C4 Hf3 P1 Y2 (space group R3m, #160) was studied in PBE, where its calculated band gap equals 0.00 eV.
ordered Si0.5Ge0.5 (space group I-4m2, #119) was studied in HSE06@PBE, where its calculated band gap equals 1.02 eV. When Si0.5Ge0.5 (alloy, amorphous) is measured, the optical gap is 1.43 eV (film, hydrogenated a-Si,Ge:H, about 50 at.% Ge, magnetron sputtered, Tauc plot).
La2Ni2In (space group P4/mbm) (+3% shear strain between [110] and [001]) was studied in LDA, where its density of states within about 0.2 eV of the Fermi energy equals 0.696 states/eV per atom.
Within SCAN, Co1 Rh1 (space group P4/mmm, #123) is found to have a magnetization M of 1.04 μB per atom.
ordered Mg0.25Cd0.5Zn0.25Te (space group I-4, #82) was studied in PET-OMat-S (machine-learned potential), where its V/N equals 34.1 Å³ per atom.
Within optB88-vdW, ordered Hf0.75Zr0.25O2 (space group Amm2, #38) is found to have an electron effective mass m* of 0.96 m0.
Within GW (G0W0@PBE), cubic perovskite SrZrO3 is found to have a calculated band gap of 4.97 eV.
ordered Cs0.5Na0.5Cd4Bi3 (space group Pmmm, #47) was studied in PBE, where its lattice parameter along the a axis equals 4.907 Å, its lattice constant b equals 9.785 Å, its c equals 11.19 Å, its calculated density equals 7.134 g/cm³, its mean nearest-neighbour (NN) spacing equals 3.140 Å and its shortest Cs nearest-neighbour distance equals 4.003 Å.
Nb (space group Im-3m) was studied in AM05, where its density of states within about 0.2 eV of the Fermi energy equals 1.523 states/eV per atom and its average v_F equals 5.574 10⁵ m/s.
Within PBEsol, KRbAu2O4 (space group Amm2) is found to have a V/N of 20.5 Å³ per atom.
elpasolite Cs2LiYCl6 (space group Fm-3m, #225) was studied in PET-MAD-S 1.6 (machine-learned potential), where its V/N equals 28.9 Å³ per atom. In the lab, it shows a volume of 28.82 Å³/atom (diffraction).
hexagonal VB2 was studied in MACE-MPA-0 (machine-learned potential), where its V/N equals 7.8 Å³ per atom. In experiments on it, the volume is 7.93 Å³/atom (295 K, diffraction).
Within r2SCAN, Al2 O6 Sr1 Ti1 (space group R32, #155) is found to have a lattice parameter along the a axis of 5.193 Å, a c of 12.94 Å, a calculated density of 4.707 g/cm³, a mean nearest-neighbour (NN) spacing of 1.909 Å, a shortest Ti nearest-neighbour distance of 1.911 Å and a distance from Ti to its farthest first-shell neighbor of 1.911 Å.
C4 Mo3 Ta1 (space group Pm-3m, #221) was studied in PBEsol, where its calculated density equals 10.35 g/cm³, its mean nearest-neighbour (NN) spacing equals 2.180 Å, its lattice parameter along the a axis equals 4.360 Å and its ⟨d_NN⟩ (Mo site, 6-fold coordination) equals 2.180 Å.
Mo1 Nb1 W2 (space group Pm, #6) was studied in r2SCAN, where its shortest Mo nearest-neighbour distance equals 2.756 Å and its distance from Mo to its farthest first-shell neighbor equals 2.793 Å.
Ni3Sn2Sb2 (space group Cm) (-1.5% biaxial strain in the (001) plane) was studied in MACE-MPA-0 (machine-learned potential), where its V/N equals 18.3 Å³ per atom.
Within PBE, ordered InP0.5As0.25Sb0.25 (space group Pmm2, #25) is found to have a lattice parameter along the a axis of 4.371 Å, a lattice constant b of 4.371 Å, a c of 12.37 Å, a calculated density of 5.042 g/cm³ and a mean nearest-neighbour (NN) spacing of 2.655 Å.
Within LDA, Ca1 Li1 P1 (space group P-62m, #189) (+2% biaxial strain in the (0001) plane) is found to have a calculated direct band gap of 1.251 eV.
Ag3 I4 Li1 (space group C2/m, #12) was studied in PBE, where its bulk modulus B equals 31 GPa.
Within LDA, ordered Sn0.5Ge0.5O2 (space group Cmmm, #65) (remark: without LO-TO splitting) is found to have a highest-frequency Γ mode without LO–TO splitting of 796 cm^-1.
Within AM05, WMoCo2 (space group Cmmm) (on the lattice of TaMoCo2) is found to have a density of states within about 0.2 eV of the Fermi energy of 0.751 states/eV per atom, an average v_F of 4.091 10⁵ m/s and a maximum site-projected spin moment of 0.000 μB.
A sheet of BiScSeTe2 was studied in MACE-MPA-0 (machine-learned potential), where its formation energy from the elements equals -0.82 eV/atom.
Ge1 Pt3 Ru1 Si3 (space group Pm, #6) was studied in PET-OMat-S (machine-learned potential), where its V/N equals 15.3 Å³ per atom.
Within PBE, Cd2 Hg1 S3 (space group P6_3mc, #186) is found to have a V/N of 26.4 Å³ per atom.
NiAs-type MoN (space group P63/mmc) (-0.5% uniaxial strain along [0001]) was studied in MACE-MPA-0 (machine-learned potential) (remark: without LO-TO splitting), where its highest-frequency Γ mode without LO–TO splitting equals 375 cm^-1.
Within PBE+U, SrYV3O7 (space group Cmm2) is found to have a magnetization M of 0.00 μB per atom.
As1 Ga1 In2 P2 (space group P3m1, #156) was studied in TPSS, where its calculated direct band gap equals 0.704 eV.
Within SCAN, MoNbWC3 (space group P3m1) (remark: doubtful: it includes the strain energy of another functional's geometry) is found to have a formation energy from the elements of -0.04 eV/atom.
Within r2SCAN, Ba3 La1 O9 Ru2 (space group P6_3/mmc, #194) is found to have a magnetization M of 0.33 μB per atom.
Within PBEsol, Al1 As1 Ga2 P2 (space group P3m1, #156) (-2% uniaxial strain along [1-100]) is found to have an E_strain of 3.371 meV atom⁻¹ and an axial stress under uniaxial loading (tensile positive) of -2.499 GPa.
Within PBEsol, Al2 La1 O6 Sc1 (space group Imm2, #44) (at 1.5 GPa) (remark: without LO-TO splitting) is found to have a highest-frequency Γ mode without LO–TO splitting of 757 cm^-1.
Within PBE, ordered Rb0.5K0.5Cl (space group P4/mmm, #123) (+1.5% uniaxial strain along [100], other dimensions held) is found to have a static k value of 6.5.